DFT results

ZnAs2 (P21/c) was studied in DFT-r2SCAN, where its lattice parameter a equals 9.266 Å, its lattice constant b equals 7.700 Å, its c-axis length equals 8.025 Å and its lattice angle β of the conventional cell equals 102.5 °. In experiments on ZnAs2 (P21/c), a = 9.287, b = 7.691, c = 8.01 Å (X-ray diffraction, on the paper's own axes).
Within DFT-HSE06, LaPt3Au (Imm2, orthorhombic) (remark: doubtful: the cell and its end members may not have kept one structure) is found to have an excess enthalpy over a mechanical mixture of I4/mmm LaAu4 and I4/mmm LaPt4 of -8.619 meV atom⁻¹.
Within DFT-r2SCAN, a substitutional P impurity at the S site in Ag4TeO4S (P213, cubic) (1 in 4) is found to have a lattice parameter a of 8.725 Å, a ⟨d_NN⟩ (dopant site, 4-fold coordination) of 1.550 Å and a per-atom volume change ΔV/V_0 of -0.554 %.
Within DFT-r2SCAN, a substitutional Ba impurity at the Cs site (next to 1 Cl and 5 I) in Cs4ClI3 (Cmmm, orthorhombic) (1 in 16) is found to have a lattice parameter a of 10.73 Å, a lattice constant b of 15.21 Å, a c-axis length of 5.300 Å, a ⟨d_NN⟩ (dopant site, 6-fold coordination) of 3.455 Å and a per-atom volume change ΔV/V_0 of -1.506 %.
A substitutional Sb impurity at the Ge site in Cu9Al2Ge (P4/mmm, tetragonal) (1 in 4) was studied in vdW-DF2, where its energy of substitution equals 0.4 eV.
BaIrRhB2(100) (I-4m2, tetragonal) (5.8 Å film) was studied in HSE12s, where its electron work function equals 3.8 eV.
Within OFR2, a neutral native Pt interstitial in Mg3Y3PtCuAl (P3, trigonal) (27-atom cell, from the pure elements) (remark: doubtful: it includes the strain energy of another functional's geometry) is found to have an E_form of -1.2 eV.
Within DFT-r2SCAN, a neutral As vacancy defect (site 1 of 7) in In4Ga2AlAs7 (Cm, monoclinic) (42-atom cell) (remark: doubtful: the moment doesn't fit the electron count, so bands are partly filled on this k-mesh) is found to have a total magnetization of the cell of 0.875 Bohr magnetons and a maximum local spin moment of 0.094 Bohr magnetons.
The (11-20) surface of BeZn2SeTe2 (P3m1) (6.1 Å film) was studied in PET-OMAD-S (machine-learned potential), where its surface energy equals 0.4 J/m^2.
A substitutional Cl impurity at the Se site in a sheet of SnSe2 (tin diselenide) (1 in 24) was studied in DFT-PBEsol, where its electron work function equals 5.1 eV.
The (0001) surface of Cr3Fe (R-3m) (4.8 Å film) was studied in DFT-r2SCAN (remark: doubtful), where its net magnetic moment μ equals 1.0 μ_B/atom.
Within SevenNet-l3i5+D3(BJ) (machine-learned potential), SbScO3 (R3m, rhombohedral) is found to have a bulk modulus B of 84 GPa.